Formula, Symmetry, System, Theory, Result, experiment
VSrKO4, P212121, -, PBE+U, lattice parameter along the a axis 5.941 Å; lattice parameter b 7.567 Å; lattice constant c 10.09 Å, "a = 5.865, b = 7.491, c = 10.021 Å (diffraction, on the paper's own axes)"
MgCoTi2O6, R3, -, rigid-ion Morse (force field), volume 11 Å3/atom, -
half-Heusler SnNiZr, F-43m, -, PBEsol, theoretical minimum direct energy gap 0.864 eV, "smallest direct gap 1.0 eV (half-Heusler, single crystal, optical reflectivity with Kramers-Kronig analysis)"
Fe3PtPdNi, Amm2, +1.6% uniaxial strain along [100], PBE, lattice parameter along the a axis 2.717 Å; lattice parameter b 7.316 Å; lattice constant c 15.96 Å; calculated density 11.05 g/cc; nearest-neighbor distance averaged over all atoms 2.578 Å; shortest Fe nearest-neighbour distance 2.529 Å, -
AlBaSi, P-6m2, -, PBEsol, θ_D from the mean sound velocity 344.2 K, -
ordered Sn0.5Ge0.5Si2N4, Pm, -1.5% (001) biaxial strain, PET-MAD-S 1.6 (machine-learned potential), volume 11 Å3/atom, -
SnGe, P63mc, -2.4% uniaxial strain along [0001], PBE, density of states N(E) averaged over approximately E_F ± 0.2 eV 0.039 states/eV per atom, -
NiPtCu6, P4/mmm, -, LDA, theoretical energy band gap 0.0 eV, -
wurtzite MgTe, P63mc, 3 GPa, PBE, volume 32 Å3/atom, MgTe (P63mc) at ambient pressure: volume 32.42 Å³/atom (diffraction)
PtIrSi2, P21/m, -, PET-OMat-S (machine-learned potential), volume 15 Å3/atom, -
NiAs2, C2/c, +1% uniaxial strain along [001], PBE, elastic strain energy 1.404 meV atom⁻¹; tension-positive uniaxial stress 2.522 GPa, -
WSe2, -, 2D form, PBE, lowest zone-centre optic mode frequency (negative when imaginary) 167.9 1/cm, -